Task: estimate the r2SCAN+rVV10 result for magnesium polonide (MgPo) [F-43m].
Answer: r2SCAN phonon thermal conductivity in the a direction at room temperature from Boltzmann transport theory 8.27 W/(m·K), lattice thermal conductivity along the b axis at room temperature (BTE, r2SCAN) 8.27 W/(m·K), r2SCAN BTE lattice thermal conductivity along c at room temperature 8.27 W/(m·K), r2SCAN BTE mean free path Λ50 at 50% thermal conductivity accumulation at room temperature 333.3 nm, lattice contribution to the thermal conductivity at room temperature (directional average, single isotope per element, r2SCAN + BTE) 8.28 W/(m·K) and four-phonon scattering fraction for heat-carrying modes at room temperature from the Boltzmann transport equation with r2SCAN 25.0 %

Q: What does r2SCAN give for GeSiB38As38 [P3] (temperature: 300)?
A: The four-phonon scattering fraction for heat-carrying modes at room temperature from the Boltzmann transport equation with r2SCAN is 15.1 % and the r2SCAN BTE mean free path Λ50 at 50% thermal conductivity accumulation at room temperature is 535.0 nm.

Task: estimate the r2SCAN+rVV10 result for AgCuHgZnBr6 [P2].
Answer: formation energy -0.59 eV per atom

Task: estimate the r2SCAN result for C15 ZrFe2.
Answer: formation energy -0.20 eV per atom
When it is measured, the formation enthalpy is -75 kJ/mol.

Task: estimate the r2SCAN+rVV10 result for SnGe2Se3 [P3m1].
Answer: net magnetization 0.00 μB per atom

Task: estimate the DD-RSH-CAM with spin-orbit coupling result for zinc carbodiimide (ZnCN2) [I-42d].
Answer: calculated band-gap energy 6.28 eV
Measurements on it find a band gap of 4.32 eV (indirect gap).

Task: estimate the r2SCAN, for the best-conducting or the mean polarisation result for NaCuMn4Te6 [Cm] (wavelength: 633, thickness: 10) (remark: above a zero of ε1 at 1.26 eV that is too damped to count).
Answer: lowest plasmon energy ħω_p (highest-conductivity or averaged polarization) 14.26 eV

Q: What does r2SCAN give for Li2PdAu [Fm-3m]?
A: The intrinsic resistivity at 300 K is 4.0 μΩ·cm.

Task: estimate the r2SCAN+U result for NiPtO3 [C2/m].
Answer: maximum local magnetic moment 1.68 μB, saturation magnetization 0.00 T and E(lowest non-FM order) − E(FM) -8 meV per magnetic atom

Task: estimate the r2SCAN+rVV10 result for an YIr3B(110) slab [Pm-3m].
Answer: surface energy γ 2.64 J/m^2

Q: What does r2SCAN give for TlAg3S2 [P-3m1]?
A: The shear modulus μ is 8 GPa and the elastic modulus (E) is 20 GPa.

Task: estimate the r2SCAN+rVV10 result for TlNbSe3 [Cmc2_1].
Answer: formation energy -0.72 eV per atom

Q: What does r2SCAN give for Mo2C8O2NCl4 [Amm2]?
A: The width of the transparency window above the lowest plasmon is 0.00 eV, the width of the spectral range with hyperbolic behavior is 1.83 eV, the C* is 15, the L* is 56, the CIELAB a* is 11 and the CIE b* is 11.

Task: estimate the Boltzmann equation in PET-MAD, on a structure that the potential relaxed and DFT didn't, with Ti's mass set to 121.8 result for MgTiSb2O8 [Cmm2] (temperature: 300, grain: 20, mass of: Ti, mass: 121.8).
Answer: MLIP-BTE ⟨κl⟩ at room temperature with one element assigned a different mass 17.44 W/(m·K), lattice thermal conductivity along the most conductive direction at room temperature from the Boltzmann transport equation (machine-learned potential, atomic mass of one element changed) 19.86 W/(m·K), lattice thermal conductivity along the least conductive direction at room temperature (BTE, machine-learned potential, atomic mass of one element changed) 13.71 W/(m·K), lattice thermal conductivity anisotropy ratio κ_max/κ_min at room temperature (BTE, machine-learned potential, one element's mass changed) 1.45, MLIP-BTE mean phonon thermal conductivity κph at room temperature with no isotopic disorder and the atomic mass of one element replaced 17.76 W/(m·K) and mean relative phonon linewidth at room temperature (BTE, machine-learning potential, one element's mass changed) 1.05 %

Task: estimate the r2SCAN+rVV10, from the optical spectrum result for Ca3NdTbTe2Se3 [R3m].
Answer: intraband plasma frequency 1.57 eV

Task: estimate the HSE06 result for MgCdZnAs2 [I4_1/acd].
Answer: calculated min. direct gap 1.18 eV

Q: What does HSE06 give for tetragonal PbTiO3 [P4mm]?
A: The calculated band-gap energy is 3.06 eV.

Q: What does r2SCAN+rVV10 give for a (02-21)-oriented surface of sodium cyanate (NaOCN) [R3m]?
A: The surface energy γ is 0.40 J/m^2.

Task: estimate the r2SCAN, with independent particles result for Ti2AlN [P63/mmc].
Answer: extinction coefficient k of the film at 365 nm 2.26 and 365 nm refractive index (RI) of the film 2.26

Q: What does r2SCAN, from the Fermi surface give for Cu4Se3 [R-3m]?
A: The mean plasma energy ħω_p from r²SCAN is 3.24 eV.

Q: What does r2SCAN+DMFT at 600 K with a fixed double counting, paramagnetic, from the conductivity under 0.5 eV give for Dy3Fe2B10 [P2/m] (double counting: fixed, bands: r2scan, kelvin: 600, wavelength: 5000)?
A: The ħω_p (DMFT, σ(ω) integrated from 0 to 0.5 eV) is 3.36 eV.

Task: estimate the HSE06+D3 result for Cd2SnSiAs4 [I-4].
Answer: calculated band-gap energy 1.11 eV

Q: What does HSE06 give for palmierite-type strontium orthovanadate?
A: The net magnetization is 0.00 μB per atom.

Task: estimate the r2SCAN+U result for chromium(III) vanadate (CrVO4) [Imma].
Answer: density 4.57 g/cm³ and energy above the convex hull of competing phases 41 meV atom⁻¹

Q: What does r2SCANh give for SrCN2 [I4/mcm]?
A: The calculated min. direct gap is 4.41 eV, the bandgap calculated with spin–orbit coupling (SOC) is 4.23 eV, the density is 3.81 g/cm³ and the energy above the convex hull of competing phases is 30 meV atom⁻¹.

Task: estimate the r2SCAN result for LiScPb [F-43m].
Answer: formation energy -0.39 eV per atom

Task: estimate the PBEsol, with HSE06's band energies result for chalcopyrite CuBS2 (carriers: both).
Answer: mobility of electrons along the most favourable axis, calculated with full matrix elements 1100 cm²/(V s), basal-plane electron mobility (tetragonal, trigonal or hexagonal crystal) 1100 cm²/(V s), c-axis electron mobility (tetragonal, trigonal or hexagonal) 560 cm²/(V s), product of the electron mobility and the 3/2 power of the relative DOS effective mass 250 cm²/(V s), electron momentum relaxation time 210 fs and magnitude of the Seebeck coefficient at an electron concentration of 10¹⁸ cm⁻³ in that model 340 μV/K

Q: What does HSE06 give for SO2 [Aea2]?
A: The calculated band-gap energy is 4.10 eV.

Task: estimate the r2SCAN result for NaAgSb2 [Pna2_1] (temperature: 300).
Answer: r2SCAN BTE lattice thermal conductivity along c at room temperature 1.10 W/(m·K)

Q: What does r2SCAN give for an YTa3O9(10-2) slab [P2_1/m]?
A: The surface energy γ is 0.91 J/m^2.

Task: estimate the r2SCAN+rVV10 result for calcite-type indium(III) borate.
Answer: density 5.54 g/cm³, energy above the convex hull of competing phases -93 meV atom⁻¹ and cohesive energy 5.84 eV per atom

Task: estimate the r2SCAN result for PdCdAs [I4/mmm].
Answer: energy above the convex hull of competing phases 38 meV atom⁻¹ and DOS at EF 0.27 per eV per atom